Calculated properties

[r2SCAN+rVV10] GeTa4Te4 (Ibam): theoretical band gap = 0.0 eV
[HSE06] BaTm2O4 (P-6) (remark: 4f levels left out): theoretical band gap = 4.0 eV
[HSE06] cesium magnesium sulfide (Cs2MgS3) (P-1): theoretical band gap = 3.4 eV
[HSE06] cadmium gallium sulfide (Cd2Ga6S11) (C2): theoretical band gap = 2.8 eV
[HSE06] nickel zinc phosphide (Ni7ZnP2) (I4/mmm): theoretical band gap = 0.0 eV
[HSE06] NaCuHgHfO4 (P2/c): theoretical band gap = 3.2 eV
[r2SCAN+U] CaFeGeSb2(PO4)6 (R3): theoretical band gap = 0.6 eV
[HSE06] ThBPO3N2 (P21/c): theoretical band gap = 5.0 eV
[DD-RSH-CAM with spin-orbit coupling] zinc-blende BeTe: theoretical band gap = 2.6 eV; vs observed: band gap = 2.8 eV
[HSE06] barium beryllium oxide (BaBeO2) (Fmmm): theoretical band gap = 4.5 eV
[HSE06] RuSO4 (Cmcm): theoretical band gap = 2.8 eV
[HSE06] Li2BiSbO6 (P2/c): theoretical band gap = 2.9 eV
[r2SCAN+rVV10] Pb13Bi10Te15 (C2/m): theoretical band gap = 0.0 eV
[r2SCAN] calcium lanthanum hafnium oxide (CaLa2HfO6) (P2_1/c): theoretical band gap = 5.0 eV
[HSE06] La17GdO24ICl5 (P1): theoretical band gap = 4.1 eV
[HSE06] silver magnesium fluoride (AgMgF3) (Pnma): theoretical band gap = 4.3 eV
[LDA] scandium tantalum niobium sulfide (Sc2TaNb20S40) (P-1): theoretical band gap = 0.0 eV
[r2SCAN] Tm2GeO5 (Pnma) (remark: 4f levels left out): theoretical band gap = 4.3 eV
[HSE06] NaScTe2 (R-3m): theoretical band gap = 1.4 eV; vs observed: band gap = 1.2 eV (powder, optical absorption)
[HSE06] B2O3 (Pc): theoretical band gap = 7.8 eV; vs observed: B2O3 (amorphous): optical gap = 7.2 eV (UV absorption edge)
[HSE06] cadmium beryllium selenide (CdBe2Se3) (Fdd2): theoretical band gap = 3.3 eV
[HSE06] calcium cadmium oxide (Ca11CdO12) (P4/mmm): theoretical band gap = 3.8 eV
[GW (G0W0@r2SCAN)] Ca8Ga12O25(O2) (R3m), start: r²SCAN: theoretical band gap = 5.6 eV
[r2SCANh] hafnium titanium oxide (Hf2TiO6) (P4_2/mnm): theoretical band gap = 4.0 eV
[r2SCAN] AgZnMn4Se8 (F-43m): theoretical band gap = 0.0 eV
[r2SCAN] Gd16CoSi7O40 (P1): theoretical band gap = 1.3 eV
[DD-r2SCANH with spin-orbit coupling] gallium sulfide (Ga2S3) (Cmc2_1): theoretical band gap = 3.9 eV; vs observed: Ga2S3 (Cc): band gap = 3.2 eV
[HSE06] ordered Hg0.375Cd0.625P2 (P1): theoretical band gap = 1.1 eV
[HSE06] Li2CdSiS4 (C2): theoretical band gap = 3.1 eV; vs observed: Li2CdSiS4 (Pmn21): band gap = 3.76 eV
[HSE06] praseodymium nickel telluride (Pr3NiTe) (P2_1/m) (remark: 4f levels left out): theoretical band gap = 0.0 eV
[r2SCAN] TlTa6Se8 (P-6): theoretical band gap = 0.0 eV
[HSE06] cesium potassium calcium fluoride (Cs2KCa2F7) (I4/mmm): theoretical band gap = 8.4 eV